Calculated properties

When ordered Al2Se0.5S2.5 [C2, no. 5] is calculated with Meep, on r²SCAN with the gap of HSE06, the efficiency of one zone of a flat lens at a wavelength of 532 nm is 70 %.

We ran Meep, on r²SCAN on SrGe3Si4 [P-3m1, no. 164] and found that its polarization extinction ratio (PER) of the wire grid at 365 nm is 58.8 dB and its WGP transmittance at 365 nm is 57 %.

When Pt2Ta [Cmcm, no. 63] is calculated with r²SCAN, with independent particles, the imaginary part of the film's refractive index at 365 nm is 3.46 and the film RI at 365 nm is 4.79.

We ran HSE06 on Y5ScN6 [C2/m] and found that its largest eigenvalue of the κl tensor at 300 K (HSE06 + BTE) is 8.34 W/m·K.

When a (10-12)-oriented Zn2Mo surface [P63/mmc, no. 194] is calculated with r²SCAN, the γ_surf is 2.09 J/m^2.

We ran r²SCAN on Al9Rh3Lu2 [Cmcm, no. 63] and found that its Fermi velocity is 4.82 10⁵ m/s.

We ran HSE06 on TeO2 [I41md, no. 109] (remark: without LO-TO splitting) and found that its ω_max(Γ) is 841 cm^-1. In the lab, TeO2 (alpha-TeO2 tetragonal, P41212) shows a highest zone-centre phonon of 784 cm⁻¹ (single crystal, polarized Raman).

When Sc2CaSe4 [P2/m, no. 10] is calculated with Boltzmann equation in r²SCAN+rVV10, the relative coherence contribution to the lattice thermal conductivity at 300 K (BTE, r2SCAN) is 2.93 %, the anisotropy factor κ_lat(max)/κ_lat(min) at T = 300 K from the BTE with the r2SCAN meta-GGA is 2.17, the κ_lat along the lowest-conductivity axis (T = 300 K, BTE, r²SCAN) is 3.57 W/m·K, the average relative linewidth ⟨Γ/ω⟩ at 300 K from the r2SCAN phonon Boltzmann equation is 1.26 % and the isotropic average of the lattice thermal conductivity tensor at 300 K (Boltzmann transport, r2SCAN meta-GGA) is 5.90 W/m·K.

We ran r²SCAN+rVV10 on V3SbO10 [Pc, no. 7] and found that its mean atomic volume is 12.9 Å³/atom.

When In3SeS3 [I-43m, no. 217] is calculated with Meep, on r²SCAN, the polarization extinction ratio (PER) of the wire grid at 365 nm is 22.1 dB and the WGP transmittance at 365 nm is 69 %.

We ran r²SCAN on Mo2ScLuC4 [P-3m1, no. 164] and found that its heat of formation is -0.40 eV per atom.

When ThHO [F-43m] is calculated with r²SCAN, the calculated energy band gap is 0.00 eV.

We ran r²SCAN on a (11-1)-oriented HfSi2O6 surface [C2/c, no. 15] and found that its γ_surf is 1.07 J/m^2.

When CdAl2Te4 [Pmm2] is calculated with HSE06, the calculated smallest direct band-gap energy Eg,dir is 1.42 eV.

When BaSbF5 [Pbcm, no. 57] is calculated with r²SCAN+rVV10, the mean atomic volume is 16.9 Å³/atom. When it is measured, the volume is 17.44 Å³/atom (diffraction).

When VRuO4 [P-421m, no. 113] is calculated with r²SCANh, the calculated energy band gap is 0.75 eV.

When Sn13Ga10Sr4 [I-43m, no. 217] is calculated with r²SCAN, the mean atomic volume is 28.1 Å³/atom.

We ran r²SCAN on FeB-type ZrGe and found that its smallest zone-centre mode Grüneisen parameter γi (ω > 50 cm⁻¹) is 1.20, its Grüneisen parameter γ of the highest Γ-point mode is 1.89, its frequency shift per unit pressure of the highest Gamma-point phonon is 3.69 cm⁻¹ per GPa, its highest Γ-point phonon frequency without LO–TO splitting is 255 cm^-1, its dω/dP of the highest Raman-active mode is 3.69 cm⁻¹ per GPa and its hydrostatic bulk modulus is 131 GPa.

We ran r²SCAN on AlGaAg2Te4 [I-4, no. 82] and found that its theoretical density is 5.56 g/cm³, its energy relative to competing phases is 0 meV atom⁻¹ and its cohesion energy is 3.04 eV per atom.

When a (001)-oriented AgTiO5As surface [Pna21, no. 33] is calculated with r²SCAN+rVV10 (remark: may be polar), the γ_surf is 1.06 J/m^2.

We ran r²SCAN on SnAu2Sb [P4/mmm, no. 123] and found that its rigidity modulus is 19 GPa and its tensile modulus is 53 GPa.

We ran r²SCAN on LiK8Te [R3m, no. 160] (remark: the magnetic order is undecided) and found that its highest magnetic moment on any atom is 0.02 μB, its volume magnetization μ0M is 0.01 T and its modulus of the electron spin polarization P(EF) is 1 %.

We ran r²SCAN+D4 on a (10-15)-oriented CdS2 surface [P63/mmc, no. 194] (remark: perhaps lowered by a distortion) and found that its γ_surf is 0.25 J/m^2.

We ran Boltzmann equation in r²SCAN on W6BeO12 [R-3, no. 148] and found that its relative coherence contribution to the lattice thermal conductivity at 300 K (BTE, r2SCAN) is 2.23 %, its anisotropy factor κ_lat(max)/κ_lat(min) at T = 300 K from the BTE with the r2SCAN meta-GGA is 1.11, its κ_lat along the lowest-conductivity axis (T = 300 K, BTE, r²SCAN) is 15.75 W/m·K, its average relative linewidth ⟨Γ/ω⟩ at 300 K from the r2SCAN phonon Boltzmann equation is 0.97 % and its lattice thermal conductivity (κxx + κyy + κzz)/3 at 300 K in r2SCAN is 16.3 W/m·K.

When Ni2SbAs [P-6m2] is calculated with r²SCAN+rVV10, the heat of formation is -0.26 eV per atom.

When AlHoB4 [P6/mmm, no. 191] is calculated with r²SCAN, the phonon-limited resistivity at 300 K along the most conductive direction (r2SCAN) is 9.10 uOhm cm.

We ran r²SCAN on a (102)-oriented Al2Ga2InSb5 surface [C2, no. 5] and found that its γ_surf is 0.57 J/m^2.

We ran r²SCAN+rVV10 on NaS2 [I-42d, no. 122] and found that its heat of formation is -0.72 eV per atom. In experiments on it, the formation enthalpy is -49.2 kcal/mol, or -0.711 eV/atom (298 K).

When Pb2SnGeTe4 [Cm] (temperature: 300) is calculated with r²SCAN+rVV10, the phonon thermal conductivity along the c axis at 300 K from r2SCAN Boltzmann transport calculations is 0.82 W/m·K.

We ran r²SCAN on CsIO3 [I4cm, no. 108] and found that its heat of formation is -1.02 eV per atom. Experiment gives CsIO3 (phase not stated) a formation enthalpy of -525.9 kJ/mol (298 K).

We ran r²SCAN on Ca3Ni8ScO16 [Pm] and found that its rigidity modulus is 73 GPa and its tensile modulus is 195 GPa.

We ran HSE06 on Tl2SiF6 [P-3m1, no. 164] and found that its calculated smallest direct band-gap energy Eg,dir is 6.32 eV and its calculated Eg^SOC is 5.99 eV.